DFT results

Ti-Re-Ni compound Ti3ReNi2 in P4/mmm, #123, +3% uniaxial strain along [100], other dimensions held
functional: HSE06
computed electronic band gap: 0.0 eV

delafossite AgInO2 in R-3m
functional: HSE06
computed electronic band gap: 1.6 eV
observed: band gap = 2.0 eV

MgCdSe2 in P-4m2
functional: PBEsol
computed electronic band gap: 1.4 eV

V in Fm-3m, #225
functional: LDA
computed electronic band gap: 0.0 eV
observed: V (Im-3m): band gap = 0 eV (a metal, no gap)

Y-Pt-Pd compound YPt2Pd in P4/mmm, #123
functional: HSE06
computed electronic band gap: 0.0 eV

barium tin telluride (BaSn2Te3) in P-3m1, #164
functional: DD-RSH-CAM
computed electronic band gap: 1.1 eV

zincblende GaN
functional: HSE06
computed electronic band gap: 3.0 eV
observed: band gap = 3.3 eV (cubic)

strontium magnesium arsenide (SrMg2As2) in P-3m1, #164
functional: GLLB-SC
computed electronic band gap: 2.7 eV

AlBN2 in P-4m2, #115
functional: DD-r2SCANH
computed electronic band gap: 4.7 eV

Y4PAsBi2 in P2/m
functional: r²SCAN
computed electronic band gap: 0.0 eV

zirconium cobalt nickel silicide (ZrCoNiSi2) in I-4m2, #119, +1% uniaxial strain along [001]
functional: HISS
computed electronic band gap: 0.0 eV

Nb-In-Pb compound NbInPb in Cmcm, #63, on the lattice of NbInSn
functional: r2SCAN+SOC
computed electronic band gap: 0.0 eV

CsTaOBr2Cl2 in C2
functional: B3PW91
computed electronic band gap: 3.9 eV

zirconium sulfide (ZrS3) in P2_1/m, #11, +3% uniaxial strain along [010]
functional: GFN1-xTB (tight binding)
remark: doubtful: it relaxed to a cell whose proportions differ from the given one's by over 8%
computed electronic band gap: 1.1 eV
observed: unstrained ZrS3 (monoclinic, P21/m): optical gap = 2.17 eV (single crystal, optical transmission)

Cu2ScInW4O16 in C2, #5
functional: HSE06
computed electronic band gap: 2.3 eV

potassium gold iodide (K5AuI4) in C2/m, #12
functional: DD-RSH-CAM
computed electronic band gap: 4.9 eV

indium gallium aluminum nitride (InGa4AlN6) in P3m1, #156
functional: B3LYP
computed electronic band gap: 2.7 eV

Cs3PS3 in R3m, -0.75% uniaxial strain along [1-100]
functional: DD-RSH-CAM
computed electronic band gap: 4.3 eV

strontium gallium niobium oxide (Sr2GaNbO6) in I4/m, #87
functional: r2SCAN+rVV10
computed electronic band gap: 3.9 eV
observed: band gap = 3.8 eV (powder, diffuse reflectance)

ordered Cs0.5K0.5MgSb0.25P0.75 in I4mm, #107, on the lattice of Cs2K2Mg4SbAs3
functional: r2SCANh
computed electronic band gap: 2.0 eV

AlBAs2 in P-4m2, #115, -0.75% biaxial strain in the (001) plane
functional: LDA
computed electronic band gap: 0.5 eV

3R β-CuCNS in R3m, -1% uniaxial strain along [11-20]
functional: PBEsol0
computed electronic band gap: 4.0 eV
observed: unstrained CuCNS (beta, hexagonal (rhombohedral), R3m): band gap = 3.6 eV (powder, UV-visible absorption)

RbNaZn2Sb2 in P-3m1, on the lattice of RbNaZn2As2
functional: HSE06
computed electronic band gap: 0.9 eV

rocksalt InN in Fm-3m, #225, -2.4% biaxial strain in the (110) plane, other dimensions held
functional: LDA
computed electronic band gap: 0.6 eV
observed: InN (phase not stated): band gap = 0.7 eV (298 K, low doping, approximate)

Hf-Cu-Sn compound HfCuSn in P6_3mc, #186, -1% uniaxial strain along [1-100]
functional: HSE06
computed electronic band gap: 0.0 eV

titanium bismuth arsenide (Ti2BiAs3) in Fmm2, #42
functional: HSE06
computed electronic band gap: 0.0 eV

calcium lutetium oxide (CaLu2O4) in Cmcm, #63
functional: LDA
computed electronic band gap: 2.8 eV

copper nickel oxide (CuNiO2) in C2/m, #12, -0.5% biaxial strain in the (001) plane
functional: r2SCAN+SOC
remark: doubtful
computed electronic band gap: 0.3 eV
observed: CuNiO2 (phase not stated): band gap = 2.4 eV (sol-gel film on p-Si)

MgSc2O4 in R3m
functional: DD-RSH-CAM
computed electronic band gap: 7.8 eV

NaTlSeS2 in Cc, #9
functional: HSE06
computed electronic band gap: 1.5 eV

hafnium silicide (HfSi2) in P6_222, #180, on the lattice of VSi2
functional: HSE06
computed electronic band gap: 0.0 eV
observed: unstrained HfSi2 (Cmcm): band gap = 0 eV (metallic, no gap)

Pt-Ni-Al compound PtNi3Al4 in Cmmm, #65
functional: r2SCAN-L
computed electronic band gap: 0.0 eV